{"formula": "NbTaC2", "sg": "P-3m1", "xc": "SevenNet-0 (machine-learned potential)", "second-order elastic constant C44 [GPa]": 136.3}
{"formula": "trigonal Te", "sg": "P3121", "measured": "C44 31.8 GPa (single crystal), Poisson's ratio 0.33 (hexagonal), longitudinal speed of sound 2610 m/s (hexagonal, 293 K), transverse speed of sound 1.41 km/s (polycrystal, 98% dense, ultrasonic pulse-echo), Debye temperature 153.15 K", "xc": "vdW-DF-cx", "remark": "doubtful", "second-order elastic constant C44 [GPa]": 45.51, "νH": 0.242, "polycrystalline longitudinal sound velocity [km s⁻¹]": 3.210, "vt (polycrystal) [km s⁻¹]": 1.874, "θD from elastic constants [K]": 194.1}
{"formula": "Sc2GaAlO6", "sg": "P-6m2", "xc": "SevenNet-0 (machine-learned potential)", "second-order elastic constant C44 [GPa]": 110.7}
{"formula": "AlBi2ScO6", "sg": "R3", "xc": "SevenNet-l3i5 (machine-learned potential)", "second-order elastic constant C44 [GPa]": 49.95, "νH": 0.340, "polycrystalline longitudinal sound velocity [km s⁻¹]": 5.319, "vt (polycrystal) [km s⁻¹]": 2.621, "θD from elastic constants [K]": 369.0}
{"formula": "Li2HgI4", "sg": "I-4", "xc": "PET-OMat-S+D3(BJ) (machine-learned potential)", "second-order elastic constant C44 [GPa]": 7.95, "νH": 0.337, "polycrystalline longitudinal sound velocity [km s⁻¹]": 2.135, "vt (polycrystal) [km s⁻¹]": 1.058, "θD from elastic constants [K]": 108.4}
{"formula": "Al5GaN3As3", "sg": "P3m1", "xc": "MACE-MPA-0 (machine-learned potential)", "second-order elastic constant C44 [GPa]": 39.62, "νH": 0.346, "polycrystalline longitudinal sound velocity [km s⁻¹]": 6.157, "vt (polycrystal) [km s⁻¹]": 2.987, "θD from elastic constants [K]": 396.3}
{"formula": "Bi5SbTe6", "sg": "P3m1", "xc": "GFN1-xTB (tight binding)", "second-order elastic constant C44 [GPa]": 52.78}
{"formula": "Ag2Ca3", "sg": "P4/mbm", "xc": "SevenNet-l3i5 (machine-learned potential)", "second-order elastic constant C44 [GPa]": 18.80, "νH": 0.332, "polycrystalline longitudinal sound velocity [km s⁻¹]": 3.606, "vt (polycrystal) [km s⁻¹]": 1.806, "θD from elastic constants [K]": 195.3}
{"formula": "GaTlSb2", "sg": "P-4m2", "xc": "r²SCAN", "second-order elastic constant C44 [GPa]": 26.20, "νH": 0.282, "polycrystalline longitudinal sound velocity [km s⁻¹]": 3.329, "vt (polycrystal) [km s⁻¹]": 1.833, "θD from elastic constants [K]": 189.8}
{"formula": "4H-Ag", "measured": "Ag (Fm-3m): Poisson's ratio 0.367 (293 K, isotropic aggregate), longitudinal speed of sound 3600 m/s, or 3.6 km/s (typical value), transverse speed of sound 1610 m/s (298 K); Ag (phase not stated): Debye temperature 220 K (103.14 K, calorimetric, from Debye function at the stated temperature, heat capacity)", "xc": "GFN1-xTB (tight binding)", "second-order elastic constant C44 [GPa]": 23.34, "νH": 0.395, "polycrystalline longitudinal sound velocity [km s⁻¹]": 3.933, "vt (polycrystal) [km s⁻¹]": 1.638, "θD from elastic constants [K]": 207.0}
{"formula": "Pt", "sg": "Fm-3m", "measured": "C44 76.5 GPa (single crystal, 300 K), Poisson's ratio 0.387 (polycrystal, 291 K, cast), longitudinal speed of sound 3.96 km/s (polycrystal, 293 K), transverse speed of sound 1730 m/s (293 K), Debye temperature 225 K (fcc, 298 K)", "xc": "GGA-PBEsol", "second-order elastic constant C44 [GPa]": 74.65, "νH": 0.397, "polycrystalline longitudinal sound velocity [km s⁻¹]": 4.141, "vt (polycrystal) [km s⁻¹]": 1.715, "θD from elastic constants [K]": 234.0}
{"formula": "Ga3P2Sb", "sg": "P3m1", "case": "on the lattice of Ga3As2Sb", "xc": "GGA-PBEsol", "second-order elastic constant C44 [GPa]": 34.39, "νH": 0.195, "polycrystalline longitudinal sound velocity [km s⁻¹]": 4.630, "vt (polycrystal) [km s⁻¹]": 2.850, "θD from elastic constants [K]": 321.6}
{"formula": "Ti3Zr2Ba2O12", "sg": "R-3", "xc": "SevenNet-l3i5+D3(BJ) (machine-learned potential)", "second-order elastic constant C44 [GPa]": 56.03, "νH": 0.285, "polycrystalline longitudinal sound velocity [km s⁻¹]": 6.034, "vt (polycrystal) [km s⁻¹]": 3.306, "θD from elastic constants [K]": 468.7}
{"formula": "LiPd2Sn", "sg": "Fm-3m", "xc": "r²SCAN", "second-order elastic constant C44 [GPa]": 58.80, "νH": 0.397}
{"formula": "NaCl-type LaTe", "xc": "GGA-PBE", "second-order elastic constant C44 [GPa]": 8.43}
{"formula": "Al2AsBi", "sg": "P3m1", "case": "on the lattice of Al2AsSb", "xc": "PET-OMat-S (machine-learned potential)", "second-order elastic constant C44 [GPa]": 23.21, "νH": 0.317, "polycrystalline longitudinal sound velocity [km s⁻¹]": 4.335, "vt (polycrystal) [km s⁻¹]": 2.245, "θD from elastic constants [K]": 250.0}
{"formula": "NiIrSi4", "sg": "R-3m", "xc": "MACE-MPA-0 (machine-learned potential)", "second-order elastic constant C44 [GPa]": 38.93, "νH": 0.402, "polycrystalline longitudinal sound velocity [km s⁻¹]": 5.601, "vt (polycrystal) [km s⁻¹]": 2.266, "θD from elastic constants [K]": 312.8}
{"formula": "NaGaSTe", "sg": "R3m", "xc": "PET-MAD-S 1.6+D3(BJ) (machine-learned potential)", "second-order elastic constant C44 [GPa]": 1.87}
{"formula": "BaAl2ZrO6", "sg": "P4/mmm", "xc": "MACE-MPA-0 (machine-learned potential)", "second-order elastic constant C44 [GPa]": 125.8}
{"formula": "NiMn2Fe", "sg": "P4/mmm", "case": "on the lattice of FePt2Ni", "xc": "LDA", "second-order elastic constant C44 [GPa]": 66.59}
{"formula": "LiZn", "sg": "Pm-3m", "xc": "GGA-PBEsol", "second-order elastic constant C44 [GPa]": 51.48, "νH": 0.290}
{"formula": "TaVC", "sg": "P3m1", "xc": "PET-OMat-S (machine-learned potential)", "second-order elastic constant C44 [GPa]": 72.59, "νH": 0.312, "polycrystalline longitudinal sound velocity [km s⁻¹]": 5.663, "vt (polycrystal) [km s⁻¹]": 2.959, "θD from elastic constants [K]": 425.0}
{"formula": "Ga2PAs", "sg": "R3m", "case": "on the lattice of In2PAs", "xc": "GGA-PBE", "remark": "doubtful", "second-order elastic constant C44 [GPa]": 27.78, "νH": -0.034, "polycrystalline longitudinal sound velocity [km s⁻¹]": 3.914, "vt (polycrystal) [km s⁻¹]": 2.813, "θD from elastic constants [K]": 298.2}
{"formula": "bcc W", "measured": "C44 160.6 GPa (single crystal), Poisson's ratio 0.27 (polycrystal, 298 K, typical value, isotropic), longitudinal speed of sound 5.41 km/s (bulk (plate) velocity, drawn), transverse speed of sound 2.87 km/s (bcc), Debye temperature 400 K (compiled low-temperature limit)", "xc": "GGA-PBE", "second-order elastic constant C44 [GPa]": 144.9, "νH": 0.287, "polycrystalline longitudinal sound velocity [km s⁻¹]": 5.170, "vt (polycrystal) [km s⁻¹]": 2.827, "θD from elastic constants [K]": 372.1}